Computed values

Task: estimate the r2SCAN result for BaTcO4Cl (space group C2/m).
Answer: CBM effective mass 5.80 m0

Q: What does r2SCAN+rVV10 give for orthorhombic SrInAlS4 (space group Cmcm) (remark: elastically unstable)?
A: The crystal density is 3.29 g cm⁻³.

Task: estimate the HSE06 result for rhombohedral CaFe2SnO6 (space group R3).
Answer: calculated Eg 3.57 eV

Q: What does r2SCAN give for hexagonal Sc4GeSiC2 (space group P-6m2)?
A: The ε″ (interband, 0.5 eV) is 0.51, the ε″ (interband, 0.75 eV) is 0.23, the ε″ (interband, 1 eV) is 1.6, the ε″ (interband, 1.25 eV) is 9.5, the ε″ (interband, 1.5 eV) is 25 and the ε″ (interband, 2 eV) is 16.

Task: estimate the r2SCAN shifted to the HSE06 gap result for monoclinic Na2Mn2TiSe6 (space group C2/m).
Answer: n(589 nm) at 19° from the a axis 2.37, principal refractive index at 589 nm (20° from b) 3.22 and refractive index at 589 nm for light polarized nearly perpendicular to the ab plane 3.01

Q: What does r2SCAN give for orthorhombic InAlN2 (space group Pmc2_1)?
A: The ratio of bulk to shear moduli (K/G) is 2.02, the longitudinal speed of sound is 7.20 km/s, the transverse elastic wave velocity vt is 3.93 km/s, the average elastic wave velocity vm is 4.39 km/s, the Debye temperature θD is 559 K and the minimum phonon thermal conductivity is 1.5 W/(m·K).

Task: estimate the r2SCAN+rVV10 result for triclinic C24H28B2CaN16O2 (space group P-1).
Answer: nitrogen 2p occupation number per atom 3.6, nitrogen 2p band centre (filled states only, valence band top at zero) -4.50 eV, hydrogen 1s occupation number per atom 0.7 and hydrogen 1s band centre (filled states only, valence band top at zero) -6.51 eV

Task: estimate the r2SCAN result for orthorhombic KPbIF2 (space group Cmcm).
Answer: average volume per atom 24.9 Å³/atom

Task: estimate the r2SCAN result for Hf3ZrSi4 (space group Pm).
Answer: ε″ (interband, 0.5 eV) 62, ε″ (interband, 0.75 eV) 49, ε″ (interband, 1 eV) 39, ε″ (interband, 1.25 eV) 32, ε″ (interband, 1.5 eV) 26 and ε″ (interband, 2 eV) 19

Task: estimate the r2SCAN shifted to the HSE06 gap result for tetragonal FrZn4P3 (space group P4/mmm).
Answer: index of refraction at 589 nm for light polarized perpendicular to the c-axis 3.35 and real part of the refractive index for E ∥ c at 589 nm 3.23

Q: What does r2SCAN give for rhombohedral Mn3VS6 (space group R3)?
A: The mean Bader effective charge QB of Mn is 1.34 e, the mean Bader effective charge QB of V is 1.53 e and the mean Bader effective charge QB of S is -0.93 e.

Task: estimate the r2SCAN+rVV10 result for monoclinic La4NiSe3 (space group P2/c).
Answer: average volume per atom 27.8 Å³/atom

Q: What does r2SCAN give for tetragonal Rh2Ir (space group I4/mmm)?
A: The average volume per atom is 13.9 Å³/atom.

Task: estimate the r2SCAN result for orthorhombic MnNi6Pt5 (space group Cmmm).
Answer: net magnetization 0.80 T and spin polarisation at the Fermi level -61 %

Q: What does r2SCAN give for MgRh3B2 (space group P6/mmm)?
A: The elastic stiffness constant C11 is 338 GPa, the elastic stiffness constant C12 is 164 GPa, the elastic stiffness constant C13 is 121 GPa, the elastic stiffness constant C33 is 480 GPa and the elastic stiffness constant C44 is 99.9 GPa.

Q: What does r2SCAN+rVV10 give for monoclinic K2PuTiTe4 (space group P2/m)?
A: The electron density-of-states effective mass is 4.6 m0, the NC (300 K) is 2.4e+20 cm^-3, the ΔE to next CB (same spin) is 0.01 eV, the separation between the spin-up and spin-down conduction band minima is 0.60 eV, the effective mass (holes) is 0.34 m0 and the mh* (DOS) is 0.31 m0.

Q: What does r2SCAN+rVV10 give for monoclinic BaAgTeSe3 (space group P2_1/m)?
A: The density of electronic states at εF is 0.20 per eV per atom.

Q: What does r2SCAN give for Hf4RhPd3 (space group Pm)?
A: The mean Bader effective charge QB of Hf is 1.64 e, the mean Bader effective charge QB of Rh is -1.79 e and the mean Bader effective charge QB of Pd is -1.59 e.

Q: What does HSE06 give for tetragonal Mg2ZnN2 (space group I4/mmm)?
A: The calculated smallest direct gap is 1.44 eV and the calculated band gap with SOC is 1.32 eV.

Task: estimate the r2SCAN result for Sc2Ir5Sn (space group Pbam).
Answer: rigidity modulus 115 GPa, Young's modulus 295 GPa, Poisson ratio 0.28, crystal density 15.4 g cm⁻³, modulus of hydrostatic compression 228 GPa and universal elastic anisotropy index 0.43

In experiments on SiO2 (P3121), the volume is 12.56 Å³/atom (diffraction).
Task: estimate the r2SCAN result for tetragonal silicon dioxide (SiO2) (space group I4/mmm).
Answer: average volume per atom 18.6 Å³/atom

Task: estimate the HSE06 result for tetragonal AuGaI4 (space group I-4).
Answer: calculated smallest direct gap 2.86 eV, calculated band gap with SOC 2.54 eV and calculated minimum vertical band gap in the presence of SOC 2.54 eV

Task: estimate the r2SCAN result for HfTaMn2 (space group P4/mmm).
Answer: fractional change in magnetic moment per fractional change in volume 4.73 and modulus of hydrostatic compression 201 GPa

Task: estimate the r2SCAN shifted to the HSE06 gap result for monoclinic copper cadmium germanium selenide (Cu2CdGeSe4) (space group Pc).
Answer: refractive index at 589 nm for light polarized nearly perpendicular to the ab plane 3.02, refractive index nb at 589 nm 3.24 and n(589 nm) at 7° from the a axis 3.33